Simulation summary

B-Nb$_2$O$_5$, -1% [100] uniaxial strain by GGA-PBEsol → unit cell dimension a 12.66 angstrom, unit cell dimension b 4.903 angstrom, lattice parameter c 5.564 angstrom, ρ 5.275 g/cm^3, mean NN distance 1.860 angstrom, distance from oxygen to the closest atom in its first coordination shell 1.804 angstrom [expt.: Nb2O5 (C2/c): a = 12.73 Å (crystal structure determination, on the paper's own axes); unstrained Nb2O5 (B, C2/c): density 5.29 g/cm³ (X-ray)]